First-principles data

We ran r2SCAN+U on cubic HfMnSr2O6 (Fm-3m) and found that its calculated smallest direct gap is 2.32 eV and its calculated electronic band gap Eg with SOC included is 2.32 eV.
When monoclinic C12H16N2O6S2 (P2_1/c) is calculated with HSE06, the calculated smallest direct gap is 3.80 eV and the calculated electronic band gap Eg with SOC included is 3.80 eV.
We ran HSE06 on BiSeCl (Pnma) and found that its calculated smallest direct gap is 2.54 eV, its calculated electronic band gap Eg with SOC included is 1.83 eV and its calculated Eg^dir (with SOC) is 1.83 eV.
When orthorhombic BiAsO4 (Cmcm) is calculated with HSE06, the calculated smallest direct gap is 4.98 eV, the calculated electronic band gap Eg with SOC included is 4.23 eV and the calculated Eg^dir (with SOC) is 4.33 eV.
We ran HSE06 on valentinite (Sb2O3) and found that its calculated smallest direct gap is 3.19 eV, its calculated electronic band gap Eg with SOC included is 3.18 eV and its calculated Eg^dir (with SOC) is 3.18 eV. In experiments on it, the band gap is 3.32 eV (powder, UV-Vis diffuse reflectance) and the optical gap is 3.32 eV (taking the transition as direct, at an unstated temperature, by diffuse reflectance, on a powder).
We ran HSE06 on Bi3ReO8 (I213) and found that its calculated smallest direct gap is 3.90 eV, its calculated electronic band gap Eg with SOC included is 3.80 eV and its calculated Eg^dir (with SOC) is 3.88 eV.
We ran HSE06 on tetragonal BeTl2SiTe4 (I-42m) and found that its calculated smallest direct gap is 0.81 eV, its calculated electronic band gap Eg with SOC included is 0.53 eV and its calculated Eg^dir (with SOC) is 0.62 eV.
We ran HSE06 on orthorhombic AuNaS (Ccce) and found that its calculated smallest direct gap is 3.30 eV, its calculated electronic band gap Eg with SOC included is 3.11 eV and its calculated Eg^dir (with SOC) is 3.18 eV.
We ran HSE06 on SrCu4TiO(PO4)4 (P4212) and found that its calculated smallest direct gap is 4.27 eV.
We ran HSE06 on monoclinic C6H6N6S (P2_1/c) and found that its calculated smallest direct gap is 4.77 eV and its calculated electronic band gap Eg with SOC included is 4.76 eV.
We ran r2SCAN on monoclinic HoTbNa2S4 (P2/m) (remark: 4f levels left out) and found that its calculated smallest direct gap is 2.65 eV.
We ran r2SCAN on monoclinic SnBiO2F (P2_1/m) and found that its calculated smallest direct gap is 2.58 eV and its calculated electronic band gap Eg with SOC included is 1.76 eV.
We ran HSE06 on BaSrTcO4 (I4mm) and found that its calculated smallest direct gap is 3.27 eV.
We ran HSE06 on trigonal SrTlIO6 (P-31c) and found that its calculated smallest direct gap is 3.30 eV, its calculated electronic band gap Eg with SOC included is 3.27 eV and its calculated Eg^dir (with SOC) is 3.28 eV.
We ran r2SCAN+rVV10 on elpasolite EuLiCs2Cl6 and found that its calculated smallest direct gap is 0.41 eV.
We ran HSE06 on YBe3P3 (R-3) and found that its calculated smallest direct gap is 1.61 eV and its calculated electronic band gap Eg with SOC included is 0.86 eV.
We ran r2SCAN+rVV10 on monoclinic SnPuRbSe3 (P2_1/m) and found that its calculated smallest direct gap is 0.57 eV and its calculated electronic band gap Eg with SOC included is 0.47 eV.
We ran HSE06 on monoclinic BaSbO3 (C2/m) and found that its calculated smallest direct gap is 2.71 eV, its calculated electronic band gap Eg with SOC included is 1.49 eV and its calculated Eg^dir (with SOC) is 2.70 eV. When BaSbO3 (breathing-distorted cubic perovskite, Fm-3m) is measured, the smallest direct gap is 2.54 eV (powder, 300 K, diffuse reflectance spectroscopy).
We ran HSE06 on LaMoB4 (Pbam) and found that its calculated smallest direct gap is 0.57 eV and its calculated electronic band gap Eg with SOC included is 0.47 eV.
We ran HSE06 on rhombohedral PbLi2P2O7 (R32) and found that its calculated smallest direct gap is 5.99 eV, its calculated electronic band gap Eg with SOC included is 5.28 eV and its calculated Eg^dir (with SOC) is 5.37 eV.
When monoclinic BiY2K3S6 (C2/m) is calculated with r2SCAN+rVV10, the calculated smallest direct gap is 3.34 eV and the calculated electronic band gap Eg with SOC included is 2.71 eV.
When monoclinic BaMnAs2O8 (C2/m) is calculated with HSE06, the calculated smallest direct gap is 3.61 eV.
When orthorhombic MnY3S6 (Cmc2_1) is calculated with HSE06, the calculated smallest direct gap is 0.85 eV.
When triclinic C22H4F10N4O2 (P-1) is calculated with HSE06, the calculated smallest direct gap is 3.35 eV and the calculated electronic band gap Eg with SOC included is 3.08 eV.
We ran HSE06 on rhombohedral ZrPm3Li3Se8 (R-3m) (remark: 4f levels left out) and found that its calculated smallest direct gap is 1.76 eV.
When trigonal NpScSrO6 (P-31c) is calculated with HSE06, the calculated smallest direct gap is 3.14 eV, the calculated electronic band gap Eg with SOC included is 2.81 eV and the calculated Eg^dir (with SOC) is 2.81 eV.
We ran HSE06 on triclinic C22H24Eu2O16 (P-1) and found that its calculated smallest direct gap is 2.54 eV.
When rhombohedral Ca3KSbO6 (R-3c) is calculated with HSE06, the calculated smallest direct gap is 4.93 eV, the calculated electronic band gap Eg with SOC included is 4.81 eV and the calculated Eg^dir (with SOC) is 4.93 eV.
We ran r2SCAN on YAg3Sc2Se6 (C2/m) and found that its calculated smallest direct gap is 1.66 eV.
We ran r2SCAN on trigonal ordered Cs1.5Na0.5ZnF4 (P-3m1) and found that its calculated smallest direct gap is 5.82 eV.
We ran HSE06 on monoclinic MnNa2Se3 (C2/m) and found that its calculated smallest direct gap is 1.04 eV.
We ran HSE06 on triclinic NpCeNa2Br8 (P-1) and found that its calculated smallest direct gap is 3.36 eV.